1. Ba5Bi2O2 in P4/mmm: DFT-PBEsol elastic stiffness c44 15.82 GPa, ν (Hill average) 0.325
2. tetragonal LaMn2Ga2 in I4/mmm, no. 139: PET-OMat-S (machine-learned potential) (remark: not the ground state) elastic stiffness c44 45.91 GPa, ν (Hill average) 0.251, polycrystalline longitudinal elastic wave velocity vl 3.550 km/s, vt (polycrystal) 2.049 km/s, ΘD (elastic) 251.1 K
3. rhombohedral BeHg6Se5Te2 in R3m, no. 160: SevenNet-l3i5 (machine-learned potential) elastic stiffness c44 10.93 GPa, ν (Hill average) 0.363, polycrystalline longitudinal elastic wave velocity vl 2.852 km/s, vt (polycrystal) 1.321 km/s, ΘD (elastic) 141.7 K
4. tetragonal HfRuCuSi2 in I-4m2, no. 119: MACE-MPA-0 (machine-learned potential) elastic stiffness c44 71.60 GPa, ν (Hill average) 0.338, polycrystalline longitudinal elastic wave velocity vl 5.523 km/s, vt (polycrystal) 2.735 km/s, ΘD (elastic) 372.6 K
5. Hg3ZnSe3Te in R3m: Stillinger-Weber (force field) elastic stiffness c44 18.79 GPa, maximum phonon frequency at Γ (simulation cell) 287.6 1/cm, ν (Hill average) 0.333, polycrystalline longitudinal elastic wave velocity vl 3.257 km/s, vt (polycrystal) 1.631 km/s, ΘD (elastic) 179.2 K
6. CuAu-ordered CuInSe2: DFT-PBEsol elastic stiffness c44 31.11 GPa, ν (Hill average) 0.343, polycrystalline longitudinal elastic wave velocity vl 4.016 km/s, vt (polycrystal) 1.966 km/s, ΘD (elastic) 227.4 K [measured: CuInSe2 (I-42d): Poisson's ratio 0.35 (polycrystal, 295 K, from pulse-echo speeds of sound); CuInSe2 (chalcopyrite, I-42d): Debye temperature 218 K; CuInSe2 (diamond-like, I-42d): longitudinal speed of sound 3.77 km/s (literature experiment), transverse speed of sound 2.1 km/s (literature experiment)]
7. hexagonal RbCd5 in P6/mmm, no. 191: PET-MAD-S 1.6 (machine-learned potential) elastic stiffness c44 16.50 GPa, ν (Hill average) 0.304, polycrystalline longitudinal elastic wave velocity vl 2.739 km/s, vt (polycrystal) 1.454 km/s, ΘD (elastic) 161.3 K
8. In3GaAl3As7 in R3m: PET-MAD-S 1.6 (machine-learned potential) elastic stiffness c44 28.76 GPa, ν (Hill average) 0.277, empirically estimated Vickers hardness 4.897 GPa, polycrystalline longitudinal elastic wave velocity vl 4.682 km/s, vt (polycrystal) 2.600 km/s, ΘD (elastic) 294.0 K
9. hexagonal Cs4Rb2PAs in P-6m2, no. 187: PET-OMAD-S (machine-learned potential) elastic stiffness c44 4.88 GPa, ν (Hill average) 0.296, polycrystalline longitudinal elastic wave velocity vl 2.137 km/s, vt (polycrystal) 1.150 km/s, ΘD (elastic) 109.2 K
10. tetragonal TaIrPtNi in I-4m2, no. 119: PET-OMat-S (machine-learned potential) elastic stiffness c44 137.2 GPa, ν (Hill average) 0.314, polycrystalline longitudinal elastic wave velocity vl 4.772 km/s, vt (polycrystal) 2.487 km/s, ΘD (elastic) 338.9 K
11. tetragonal MgAg2Cu in I4/mmm, no. 139: EAM (force field) elastic stiffness c44 39.21 GPa, ν (Hill average) 0.411, polycrystalline longitudinal elastic wave velocity vl 4.099 km/s, vt (polycrystal) 1.592 km/s, ΘD (elastic) 208.8 K
12. Co7Al2 in P-3m1: EAM (force field) elastic stiffness c44 49.40 GPa, ν (Hill average) 0.357, polycrystalline longitudinal elastic wave velocity vl 5.944 km/s, vt (polycrystal) 2.803 km/s, ΘD (elastic) 411.0 K
13. hexagonal RbCsSc2Te4 in P-6m2, no. 187: PET-MAD-S 1.6 (machine-learned potential) elastic stiffness c44 21.15 GPa, ν (Hill average) 0.237, polycrystalline longitudinal elastic wave velocity vl 3.497 km/s, vt (polycrystal) 2.053 km/s, ΘD (elastic) 206.9 K
14. tetragonal MgCdZn2Se4 in P-42m, no. 111: SevenNet-0 (machine-learned potential) elastic stiffness c44 25.00 GPa, ν (Hill average) 0.343, polycrystalline longitudinal elastic wave velocity vl 3.999 km/s, vt (polycrystal) 1.955 km/s, ΘD (elastic) 220.8 K
15. wurtzite ZnSe in P63mc, at 2 GPa: PET-OMAD-S (machine-learned potential) elastic stiffness c44 23.17 GPa, ν (Hill average) 0.328, polycrystalline longitudinal elastic wave velocity vl 4.436 km/s, vt (polycrystal) 2.246 km/s, ΘD (elastic) 268.6 K [measured: ZnSe (F-43m) at ambient pressure: Poisson's ratio 0.28 (polycrystal, CVD), longitudinal speed of sound 4.37 km/s, transverse speed of sound 2.46 km/s, Debye temperature 273 K (from elastic constants, from measured elastic constants)]
16. cubic MgPo in F-43m, no. 216: PBEsol+SOC elastic stiffness c44 11.88 GPa, ν (Hill average) 0.367, polycrystalline longitudinal elastic wave velocity vl 2.769 km/s, vt (polycrystal) 1.268 km/s, ΘD (elastic) 127.9 K
17. tetragonal Cu2IrZn in P4/mmm, no. 123: SevenNet-0 (machine-learned potential) elastic stiffness c44 66.55 GPa, ν (Hill average) 0.397, polycrystalline longitudinal elastic wave velocity vl 4.121 km/s, vt (polycrystal) 1.706 km/s, ΘD (elastic) 244.3 K
18. tetragonal CuCo2Al3 in P4/mmm, no. 123: PET-OMat-S (machine-learned potential) elastic stiffness c44 119.6 GPa, ν (Hill average) 0.271, polycrystalline longitudinal elastic wave velocity vl 6.562 km/s, vt (polycrystal) 3.680 km/s, ΘD (elastic) 530.2 K
19. TaTiW2 in Fm-3m: DFT-HSE06 elastic stiffness c44 64.54 GPa, ν (Hill average) 0.380, polycrystalline longitudinal elastic wave velocity vl 4.515 km/s, vt (polycrystal) 1.990 km/s, ΘD (elastic) 263.7 K
20. tetragonal TaW5Mo2 in I4/mmm, no. 139: EAM (force field) elastic stiffness c44 137.0 GPa, ν (Hill average) 0.291, polycrystalline longitudinal elastic wave velocity vl 5.242 km/s, vt (polycrystal) 2.843 km/s, ΘD (elastic) 374.2 K
21. tetragonal Sc2RhAu in P4/mmm, no. 123: MACE-MPA-0 (machine-learned potential) elastic stiffness c44 43.50 GPa, ν (Hill average) 0.331, polycrystalline longitudinal elastic wave velocity vl 4.135 km/s, vt (polycrystal) 2.078 km/s, ΘD (elastic) 263.6 K
22. trigonal In5AlAs3Sb3 in P3m1, no. 156: PET-MAD-S 1.6 (machine-learned potential) elastic stiffness c44 20.20 GPa, ν (Hill average) 0.301, empirically estimated Vickers hardness 3.436 GPa, polycrystalline longitudinal elastic wave velocity vl 3.858 km/s, vt (polycrystal) 2.057 km/s, ΘD (elastic) 218.6 K
23. hexagonal Cu2InGaO4 in P-6m2, no. 187: PET-MAD-S 1.6 (machine-learned potential) elastic stiffness c44 26.24 GPa, ν (Hill average) 0.357, polycrystalline longitudinal elastic wave velocity vl 5.789 km/s, vt (polycrystal) 2.727 km/s, ΘD (elastic) 396.3 K
24. rhombohedral La2IrTe in R-3m, no. 166: PET-OMat-S (machine-learned potential) elastic stiffness c44 29.76 GPa, ν (Hill average) 0.316, polycrystalline longitudinal elastic wave velocity vl 3.412 km/s, vt (polycrystal) 1.770 km/s, ΘD (elastic) 188.7 K
25. tetragonal SrMg2As2 in I4/mmm, no. 139: PBEsol+D3(BJ) elastic stiffness c44 7.49 GPa, median photon energy of the optical transitions 3.287 eV, ν (Hill average) 0.325
26. tetragonal RbMg4P2As in P4/mmm, no. 123: PET-OMat-S+D3(BJ) (machine-learned potential) elastic stiffness c44 10.17 GPa, ν (Hill average) 0.253
27. tetragonal SrAuSn in P4/nmm, no. 129: SevenNet-l3i5 (machine-learned potential) elastic stiffness c44 9.54 GPa, ν (Hill average) 0.357, polycrystalline longitudinal elastic wave velocity vl 2.570 km/s, vt (polycrystal) 1.213 km/s, ΘD (elastic) 131.8 K
28. hexagonal LaZnGe in P6/mmm, no. 191: MACE-MPA-0 (machine-learned potential) elastic stiffness c44 29.99 GPa, ν (Hill average) 0.343, polycrystalline longitudinal elastic wave velocity vl 3.721 km/s, vt (polycrystal) 1.817 km/s, ΘD (elastic) 210.5 K
29. hexagonal LiZnAs in P63/mmc, no. 194: PET-OMAD-S (machine-learned potential) elastic stiffness c44 35.08 GPa, ν (Hill average) 0.178, polycrystalline longitudinal elastic wave velocity vl 4.953 km/s, vt (polycrystal) 3.099 km/s, ΘD (elastic) 390.3 K
30. NbRu2Cu in P4/mmm: MACE-MPA-0 (machine-learned potential) (remark: doubtful: it relaxed to a cell whose proportions differ from the given one's by over 8%) elastic stiffness c44 139.6 GPa, ν (Hill average) 0.341, polycrystalline longitudinal elastic wave velocity vl 6.019 km/s, vt (polycrystal) 2.960 km/s, ΘD (elastic) 406.9 K
31. Cu2ZnCl4 in P-42m: PET-OMat-S+D3(BJ) (machine-learned potential) elastic stiffness c44 18.11 GPa, maximum phonon frequency at Γ (simulation cell) 280.8 1/cm, ν (Hill average) 0.351, polycrystalline longitudinal elastic wave velocity vl 3.503 km/s, vt (polycrystal) 1.680 km/s, ΘD (elastic) 204.6 K
32. tetragonal Mg2CuInS4 in I-42m, no. 121: DFT-PBEsol elastic stiffness c44 30.19 GPa, ν (Hill average) 0.355, polycrystalline longitudinal elastic wave velocity vl 5.259 km/s, vt (polycrystal) 2.493 km/s, ΘD (elastic) 299.7 K